First-principles data

At the r²SCAN+rVV10 level, Fe₃Al₂Si₄ [Cmcm] shows a cohesive energy of 4.88 eV/atom. According to B3LYP, Yb2Ti2O7 [Fd-3m] has a net magnetic moment μ of 0.18 μB/atom. At the revPBE+D3 level, Heusler Ru₂MnSi [Fm3̄m] shows a V/N of 12.4 Å³/atom. At the DFT-PBE level, SrMgF₄ [P2₁] shows a calculated minimum direct band gap of 6.71 eV. At the vdW-DF-cx level, CeRhAs [Pnma] shows a net magnetic moment μ of 0.00 μB/atom. According to HSE06+D3, GdAg2 [I4/mmm] has a spin magnetic moment of Gd of 7.12 μ_B. At the revPBE+D3 level, NiNb₂O₆ [Pbcn] (remark: D3 may have made this false) shows a V/N of 11.2 Å³/atom. Measurements on NiNb2O6 (Pbcn) find a volume of 11.16 Å³/atom (diffraction). According to DFT (r2SCAN), cubic spinel Ge₃N₄ has an a-axis lattice constant of 8.232 angstrom. Experiment gives Ge3N4 (Fd-3m) a = 8.213 Å (γ, spinel). At the BLYP level, spinel CdCr₂O₄ (remark: without LO-TO splitting) shows a highest phonon wavenumber at q = 0 (without LO–TO splitting) of 631 cm^-1. Measurements on it find a highest zone-centre phonon of 647 cm⁻¹ (cubic spinel, single crystal, 290 K, Raman scattering). At the rVV10 level, PbFeO(BO₃) [Pnma] shows an E_form of -1.80 eV/atom. According to PBE0, AlTi₄N₃ [P6₃/mmc] has an a-axis lattice constant of 2.963 angstrom and a unit cell dimension c of 23.258 angstrom. As measured, AlTi4N3 (P63/mmc) has a = 2.98, c = 23.37 Å (MAX phase). According to rev-vdW-DF2, α-Li2IrO3 [C2/m] has a V/N of 9.1 Å³/atom. At the rev-vdW-DF2 level, weissbergite (TlSbS₂) shows a V/N of 27.0 Å³/atom. Experimentally, it has a volume of 26.66 Å³/atom (diffraction). At the PBE+D3 level, tetragonal Na3SbS4 [P-421c] shows a highest vibrational frequency at Γ including longitudinal-transverse optical splitting of 389 cm^-1. According to SCAN, Mn₃Al₂Si₃O₁₂ [Ia3̄d] has an elastic modulus C33 of 308 GPa, an elastic modulus C44 of 91.9 GPa and an elastic modulus C66 of 91.9 GPa. Experiment gives it a C44 of 95.2 GPa (spessartite, garnet, single crystal, 298 K, 95 mol% spessartite). According to optB86b-vdW, Cs₂Hg₃I₈ [Cm] has an a-axis lattice constant of 7.372 angstrom, a cell length b of 21.878 angstrom, a unit cell dimension c of 7.648 angstrom and a ∠(a, c) of 110.56 degrees. According to RPBE, Heusler Ni₂HfGa has a net magnetic moment μ of 0.00 μB/atom. According to optB88-vdW, D023 ZrAl₃ [I4/mmm] has an a-axis lattice constant of 4.016 angstrom and a unit cell dimension c of 17.354 angstrom. In the lab, it shows a = 4.014, c = 17.315 Å (powder X-ray diffraction). According to hybrid DFT (HSE06), K2Hg3Sn2S8 [Aea2] has a calculated minimum direct band gap of 2.91 eV. At the r²SCAN+rVV10 level, BiTeI [P3m1] (remark: the highest polar mode's) shows a TO phonon frequency at Γ of 153 cm^-1. At the optB88-vdW level, orthorhombic NdGaO₃ shows an E_form of -2.88 eV/atom. According to r²SCAN+D4, Re2P [Pnma] has a V/N of 13.6 Å³/atom. Experiment gives it a volume of 13.62 Å³/atom (diffraction). At the r²SCAN with independent particles and HSE06's gap, where absorption reaches 1 per μm level, Pr₃Ga₃Ge₂O₁₀S₃ [P6̄2c] (using the r²SCAN-relaxed structure) (remark: 4f levels left out) shows a calculated Eg (optical) of 4.61 eV. According to vdW-DF2, BaMn₂As₂ [I4/mmm] has a V/N of 24.6 Å³/atom.